Computed values

- monoclinic Sc2Te3 (scandium telluride) [#15], (010) face, t_film = 12.2 Å: HSE06 calculated E_gap 1.48 eV
- trigonal In3GaPAs3(11-20) slab [#156], t_film = 10.5 Å: HISS calculated E_gap 1.89 eV
- tetragonal intermetallic Nb8In(110) slab [#139], t_film = 6.9 Å: HSE06 calculated E_gap 0.00 eV
- KCoCl3 (potassium cobalt chloride), film, in (10-10) orientation,, approximately 12 Å thick, indexed in the ordered unit cell, with Na on the outermost K sites: HSE06 (remark: doubtful) calculated E_gap 3.73 eV
- trigonal intermetallic Y3Ag2Al(10-10) slab [#164], t_film = 4.4 Å: r2SCAN+SOC calculated E_gap 0.00 eV
- orthorhombic intermetallic SrPdIn(001) slab [#62], t_film = 12.7 Å: HSE06 calculated E_gap 0.00 eV
- Ga2AlB2As5 [Cm], (010) surface, 3.7 Å film: HISS calculated E_gap 2.31 eV
- hexagonal KSrSb (potassium strontium antimonide) [#194], (11-20) face, t_film = 11.5 Å: PBEsol calculated E_gap 0.17 eV
- monoclinic PtSeTe(010) slab [#11], t_film = 7.8 Å: HSE06 calculated E_gap 0.00 eV
- tetragonal Y2Sc4InGaC2 [#139]: HSE06 calculated E_gap 0.00 eV
- triclinic MgZn3Cd2S4Se2 [#1]: SCAN0 calculated E_gap 3.71 eV
- orthorhombic SiC(010) slab [#38], t_film = 9.4 Å: HISS calculated E_gap 0.00 eV; vs experiment: bulk SiC (phase not stated): band gap 2.99 eV (indirect)
- orthorhombic BaAl2S4 (barium aluminum sulfide) [#66]: GW (G₀W₀@PBE) calculated E_gap 5.13 eV; vs experiment: BaAl2S4 (cubic, Pa-3): band gap 4.1 eV
- Y6FeSn2 [P-62m], (10-10) surface, 13.9 Å film: r2SCAN calculated E_gap 0.00 eV
- Tl2HSBr [P21/m]: HSEsol calculated E_gap 2.33 eV
- monoclinic Zr2CoGe (zirconium cobalt germanide) [#11], (100) face, t_film = 10.1 Å: HSE06 calculated E_gap 0.00 eV
- tetragonal intermetallic Co4ZnGa3(110) slab [#123], t_film = 8.0 Å: HISS calculated E_gap 0.00 eV
- tetragonal RbAlF2Cl2 [#123]: HSE03 calculated E_gap 6.22 eV
- rhombohedral intermetallic Y4Ag2ZnAl(10-10) slab [#166], t_film = 7.3 Å: rev-vdW-DF2 calculated E_gap 0.00 eV
- monoclinic Zr2TiSnTe8 (zirconium titanium tin telluride) [#10], 2D form, 1 ML: HISS calculated E_gap 0.00 eV
- AlSiO3 [P-31m], (10-10) surface, 12.3 Å film: HISS calculated E_gap 5.74 eV
- monoclinic KAuCl2 (potassium gold chloride) [#12], (100) face, t_film = 8.1 Å: HSE06 calculated E_gap 5.13 eV
- tetragonal RaPo3 [#127]: BEEF-vdW calculated E_gap 0.77 eV
- trigonal intermetallic Na3Bi(10-11) slab [#165], t_film = 10.3 Å: HSE06 calculated E_gap 0.37 eV; vs experiment: Na3Bi (P63/mmc): band gap 0.3 eV (film, 2 layers, 5 K, scanning tunnelling spectroscopy)